First-principles data

Ge2MoCrTe6, atomically thin sheet, strained +2% along both in-plane axes
functional: r2SCAN
magnetic moment: 0.6 Bohr magnetons per atom

Sc2Co3Ga9 (Cmcm)
functional: PBE
magnetic moment: 0.0 Bohr magnetons per atom

Au3Co3Ru2 (No. 99), under uniaxial strain of +2% in the [100] direction
functional: RPBE
magnetic moment: 1.0 Bohr magnetons per atom

Co4YLaP4 (No. 12), +1% equibiaxial strain in (001)
functional: PBE
magnetic moment: 0.3 Bohr magnetons per atom

Ba2FeNbO6 (P4/mmm)
functional: r2SCAN
remark: not the ground state
magnetic moment: 0.5 Bohr magnetons per atom

Cu2Fe (No. 225)
functional: PBE
magnetic moment: 1.0 Bohr magnetons per atom

L12 Ni3Si, keeping the Ni3Ge lattice
functional: r2SCAN
magnetic moment: 0.0 Bohr magnetons per atom

V2TiTaO8 (No. 8), -1% equibiaxial strain in (001)
functional: PBEsol0
magnetic moment: 0.2 Bohr magnetons per atom

NiPt2Fe2 (No. 107), keeping the Fe2Co2Ni lattice
functional: revTPSS
magnetic moment: 1.0 Bohr magnetons per atom

Pb4ReMnSr2 (No. 119)
functional: r2SCAN+rVV10
magnetic moment: 0.5 Bohr magnetons per atom

V4CuCaO12 (No. 2), -0.75% equibiaxial strain in (001)
functional: LDA
magnetic moment: 0.0 Bohr magnetons per atom

AlCo4Si (No. 187)
functional: LDA
magnetic moment: 0.2 Bohr magnetons per atom

Ni3Pd (No. 225)
functional: PBEsol
magnetic moment: 0.5 Bohr magnetons per atom
experiment: Ni0.75Pd0.25 (alloy, Fm-3m): saturation moment per atom 0.59 μB

NdLaK2O4 (No. 119)
functional: PBEsol
magnetic moment: 0.4 Bohr magnetons per atom

NiK2O2 (No. 139)
functional: PBEsol
magnetic moment: 0.4 Bohr magnetons per atom

NiPtFeMn (No. 47), +0.8% equibiaxial strain in (010)
functional: PBEsol
magnetic moment: 1.8 Bohr magnetons per atom

cubic VSrO3 (No. 221)
functional: PBE
remark: doubtful
magnetic moment: 0.1 Bohr magnetons per atom

Fe2Th (No. 227), keeping the ThOs2 lattice
functional: AM05
magnetic moment: 1.1 Bohr magnetons per atom

RuHfBa2O6 (No. 225), under uniaxial strain of +0.75% in the [001] direction
functional: r2SCAN
magnetic moment: 0.2 Bohr magnetons per atom

Mn3CoO4 (R-3m)
functional: PBE
magnetic moment: 2.0 Bohr magnetons per atom

VHfO4 (No. 14)
functional: PBE
magnetic moment: 0.2 Bohr magnetons per atom

RuTiO4 (No. 14)
functional: PBE
magnetic moment: 0.1 Bohr magnetons per atom

FePt (No. 221)
functional: MS2
remark: not the ground state
magnetic moment: 1.7 Bohr magnetons per atom
experiment: FePt (L1_0, P4/mmm): saturation moment per atom 1.7 μB (approximate value, magnetometry)

K2FeS2O6 (C2/m)
functional: r2SCAN
magnetic moment: 0.0 Bohr magnetons per atom

TiF3, atomically thin sheet, strained -2% along both in-plane axes
functional: PBEsol
remark: doubtful: a reported test of magnetic order or of stability may not show what is said of it
magnetic moment: 0.2 Bohr magnetons per atom

V3AgKO7 (No. 69)
functional: PBE+U
magnetic moment: 0.2 Bohr magnetons per atom

Cr2MgSr2O7 (No. 113)
functional: r2SCAN
magnetic moment: 0.3 Bohr magnetons per atom

Pd5Co2Fe3 (No. 12)
functional: PBE
magnetic moment: 1.4 Bohr magnetons per atom

Nb2Co2CuAg (Pmma)
functional: PBEsol
magnetic moment: 0.2 Bohr magnetons per atom

PdFe (No. 166)
functional: LDA
magnetic moment: 1.6 Bohr magnetons per atom
experiment: PdFe (alloy, Fm-3m): saturation moment per atom 1.685 μB (magnetic induction)

Ni5Sc (No. 191)
functional: PBE
magnetic moment: 0.2 Bohr magnetons per atom

Co3Mn4YO12 (No. 204)
functional: PBE+U
magnetic moment: 1.1 Bohr magnetons per atom